According to r2SCAN, the (101) surface of MoPt3Cu2 in P4/mmm (8.0 Å film) has a workfunction of 5.17 eV. According to rev-vdW-DF2, a slab cut parallel to the (11-20) plane of PdMg3 (ca. 12 Å thick, outermost magnesium exchanged for cadmium) has a workfunction of 4.31 eV. According to r2SCAN, the (100) surface of orthorhombic BiIn2Au2 in Cmc2_1, orthorhombic (6.4 Å slab) has a workfunction of 4.24 eV. According to HSE06, the (10-10) surface of rhombohedral PdMnS2 in R-3m, rhombohedral (4.5 Å slab) (remark: doubtful) has a workfunction of 4.91 eV. At the r2SCAN level, the (100) surface of SrRuGe3 in I4mm (13.3 Å film) shows a workfunction of 3.80 eV. According to PBEsol, a slab cut parallel to the (110) plane of InSb (thickness ≈ 8 Å) has a workfunction of 4.67 eV. According to r2SCAN+SOC, the (110) surface of Zr5Ti4Ir4 in I4/m (22.4 Å film) has a workfunction of 3.45 eV. At the LDA level, the (100) surface of monoclinic Mo4W2TaTi2 in C2/m, monoclinic (12.7 Å slab) shows a workfunction of 4.07 eV. According to PBEsol, the (101) surface of tetragonal SnAu2Sr3 in P4/mmm, tetragonal (10.8 Å slab) has a workfunction of 3.15 eV. At the PBEsol level, the (100) surface of monoclinic CoTa5 in C2/m, monoclinic (9.6 Å slab) shows a workfunction of 4.17 eV. At the vdW-DF-C09 level, the (110) surface of cubic AlIrTaLi in F-43m, cubic (19.4 Å slab) shows a workfunction of 3.45 eV. According to PBEsol, the (110) surface of MnP-type PdGe in Pnma, orthorhombic (6.1 Å slab) has a workfunction of 4.60 eV. At the r2SCAN+SOC level, the (001) surface of monoclinic GaPtS in P2_1, monoclinic (8.4 Å slab) shows a workfunction of 5.01 eV. According to HSEsol, the (11-20) surface of hexagonal InNb4C2Se in P-6m2, hexagonal (8.1 Å slab) has a workfunction of 3.93 eV. At the r2SCAN level, the (001) surface of tetragonal Al4Pt4Ba in I4/m, tetragonal (9.2 Å slab) shows a workfunction of 4.42 eV. When VTe2 (P-3m1) is measured, the work function is 4.7 eV (film, 1 layer, (001) face, 300 K, synchrotron photoemission). According to rVV10, a sheet of monoclinic VTe2 in C2/m (2 layers) (remark: doubtful) has a workfunction of 4.96 eV. According to optB88-vdW, a sheet of ReOF2 has a workfunction of 7.20 eV. At the r2SCAN level, the (100) surface of tetragonal Au8Co in I4/mmm, tetragonal (4.3 Å slab) (remark: not the ground state) shows a workfunction of 5.17 eV. At the AM05 level, the (11-20) surface of rhombohedral Si4C in R-3m, rhombohedral (5.2 Å slab) (remark: doubtful) shows a workfunction of 4.63 eV. At the HSE06 level, the (0001) surface of hexagonal CuPd3 in P6_3/mmc, hexagonal (11.1 Å slab) shows a workfunction of 5.19 eV. At the HISS level, the (100) surface of tetragonal SnTiZr in I4/mmm, tetragonal (7.9 Å slab) (remark: doubtful) shows a workfunction of 4.11 eV. According to PBEsol+SOC, the (110) surface of tetragonal MnMoTa2 in P4/mmm, tetragonal (4.4 Å slab) has a workfunction of 4.60 eV. According to r2SCAN, a slab cut parallel to the (311) plane of Sn2Ir (ca. 8 Å thick, outermost tin exchanged for lead) has a workfunction of 4.31 eV. According to BLYP, the (010) surface of monoclinic CrTi5N6 in C2/m, monoclinic (13.3 Å slab) (remark: not the ground state) has a workfunction of 2.72 eV. According to PBEsol, the (10-10) surface of hexagonal SnTi2 in P6_3/mmc, hexagonal (4.1 Å slab) has a workfunction of 4.50 eV. At the LDA level, the (10-10) surface of trigonal Y3AsS2 in P-3m1, trigonal (10.2 Å slab) shows a workfunction of 3.61 eV. According to HSE06, a slab cut parallel to the (110) plane of Ir2WTi3 (~9 Å slab cut parallel to the {110} planes of the cubic parent structure) has a workfunction of 4.52 eV. At the HSE06 level, a slab cut parallel to the (111) plane of RhMn3 (ca. 8 Å thick, outermost manganese exchanged for iron) (remark: doubtful: the cells may be in different spin or electronic states, so their differences needn't come from the stated change) shows a workfunction of 4.53 eV. According to HISS, the (100) surface of tetragonal Y3Ge2 in P4/mbm, tetragonal (7.5 Å slab) has a workfunction of 3.02 eV. According to r2SCAN, the (001) surface of cubic AlCo in P2_13, cubic (6.8 Å slab) (remark: doubtful) has a workfunction of 4.46 eV. At the r2SCAN level, the (11-20) surface of YPd2Sb in P63/mmc (11.3 Å film) shows a workfunction of 4.07 eV. According to r2SCAN, the (100) surface of Ti4MoBi in C2/m (14.3 Å film) has a workfunction of 3.57 eV.